Computed values

Task: estimate the PBEsol result for the (11-20) surface of delafossite CuAlO2 (space group R-3m) (5.7 Å film).
Answer: electron affinity χ 3.17 eV

Q: What does HSE12 give for the AlB$_3$N$_4$(11$\bar{2}$0) surface (space group R3m, no. 160) (6.7 Å film)?
A: The electron affinity χ is 2.70 eV.

Task: estimate the r2SCAN result for the $\mathrm{Al_{Be}}$ defect in SrBeF$_4$ (strontium tetrafluoroberyllate) (space group P2$_1$/c, no. 14) (1 in 8).
Answer: total spin moment per cell 1 μB and largest local spin magnetic moment μ$_{spin}$ 0.090 μB

Task: estimate the HSE06 result for MgHgCd$_6$S$_4$Se$_4$ (space group Pm, no. 6).
Answer: formation energy from the elements -0.77 eV/atom

Q: What does SCAN0 give for K$_2$Y$_4$Cu$_4$Se$_9$ (space group C2/m, no. 12)?
A: The calculated largest spacing between adjacent energy levels near the Fermi level is 2.522 eV and the calculated occupied-unoccupied gap is 2.522 eV.

Task: estimate the EAM (force field) result for Fe$_2$CoNi (space group R3m, no. 160) (remark: doubtful: the cell is unstable against strain in DFT).
Answer: second-order elastic constant C$_{44}$ 40.50 GPa, ν$_{VRH}$ 0.354, longitudinal wave speed c$_L$ in a polycrystal 4.873 km s⁻¹, aggregate shear-wave velocity V$_S$ 2.316 km s⁻¹ and Debye characteristic temperature from elastic data 345.4 K

Q: What does PBEsol give for the CoPd(10$\bar{1}$1) surface (space group R$\bar{3}$m, no. 166) (9.1 Å film)?
A: The mean NN distance is 2.467 Å, the film thickness (nucleus to nucleus) is 8.537 Å and the minimum nearest-neighbour distance is 2.389 Å.

Q: What does HSE12s give for the neutral $\mathrm{V_{P}}$ defect (site 1 of 3) in In$_8$P$_3$As$_5$ (space group R3m, no. 160) (48-atom cell) (remark: doubtful: the moment doesn't fit the electron count, so bands are partly filled on this k-mesh)?
A: The calculated occupied-unoccupied gap is 0.000 eV, the total spin moment per cell is 0.503 μB and the largest local spin magnetic moment μ$_{spin}$ is 0.063 μB.

Task: estimate the HSE06 result for a sheet of WReS4 (space group Pmmn) (1 layer) (remark: doubtful: it includes the strain energy of another functional's geometry).
Answer: formation energy from the elements -0.60 eV/atom

Q: What does r2SCAN give for Y$_6$PdCu$_5$ (space group Cmmm, no. 65)?
A: The cell volume per atom is 20.9 Å³/atom.

Q: What does r2SCAN+SOC give for the CaZn$_3$Ge$_2$(1 1 0) surface (space group C2/m, no. 12) (7.8 Å film)?
A: The DOS within ~0.2 eV of E$_F$ is 0.205 states/eV per atom.

Q: What does TPSS give for WTiO$_4$ (space group I$\bar{4}$m2, no. 119) (remark: doubtful: a reported test of magnetic order or of stability may not show what is said of it)?
A: The DOS within ~0.4 eV of E$_F$ is 0.329 states/eV per atom.

Q: What does HSE06 give for the YTiIr$_2$Al(1 0 0) surface (space group I$\bar{4}$m2, no. 119) (4.0 Å film) (remark: doubtful: it includes the strain energy of another functional's geometry)?
A: The surface energy γ is 1.75 J/m2.

Q: What does r2SCAN give for the neutral $\mathrm{V_{Ru}}$ defect in RuIr$_5$ (space group Cmmm, no. 65) (36-atom cell)?
A: The mean radial displacement of the defect's first coordination shell (positive outward) is -0.018 Å and the maximum atomic displacement in the host lattice is 0.051 Å.

Q: What does HISS give for the $\mathrm{Ta_{In}}$ defect in wurtzite indium monoarsenide (space group P6$_3$mc, no. 186) (6.25% Ta) (remark: doubtful)?
A: The calculated largest spacing between adjacent energy levels near the Fermi level is 0.570 eV.
Measurements on InAs (wurtzite, P63mc) find a band gap of 0.44 eV (nanostructure, 300 K, polarized photocurrent spectroscopy).

Task: estimate the PBEsol result for the Bi$_3$SbTe$_6$(0 1 0) surface (space group P2$_1$/m, no. 11) (8.6 Å film).
Answer: electron affinity χ 4.08 eV

Q: What does HSE06 give for the Hf$_2$N$_2$Se(11$\bar{2}$0) surface (space group P6$_3$/mmc, no. 194) (5.4 Å film)?
A: The IP is 6.73 eV.

Task: estimate the BEEF-vdW result for the neutral $\mathrm{Ag_{i}}$ defect in Sr$_2$Pd$_3$AgBi$_4$ (space group P$\bar{4}$m2, no. 115) (30-atom cell, from the pure elements) (remark: doubtful: it includes the strain energy of another functional's geometry).
Answer: E$_f$ 1.14 eV

Q: What does r2SCAN+SOC give for the Pd$_5$Se(1 0 0) surface (space group C2/m, no. 12) (3.8 Å film)?
A: The surface energy γ is 1.53 J/m2.

Task: estimate the r2SCAN result for the neutral $\mathrm{Cu_{Sc}}$ defect (site 3 of 3) in Sc$_5$CuZn$_4$ (space group P4/mmm, no. 123) (40-atom cell).
Answer: mean radial displacement of the defect's first coordination shell (positive outward) -0.105 Å and maximum atomic displacement in the host lattice 0.314 Å

Task: estimate the MS-PBEl result for a (001) film of WCr (about 12 Å thick).
Answer: vacuum work function 4.21 eV

Task: estimate the HSE12s result for the (100) surface of V5Al (space group Cmmm) (8.6 Å film).
Answer: calculated bandgap energy 0.00 eV

Task: estimate the HSE12s result for a sheet of V$_2$CAs$_2$ (space group R$\bar{3}$m, no. 166) (2 layers).
Answer: vacuum work function 5.21 eV

Q: What does PBEsol give for the (001) surface of Ag4Cu (space group C2/c) (9.2 Å film)?
A: The DOS within ~0.2 eV of E$_F$ is 0.315 states/eV per atom.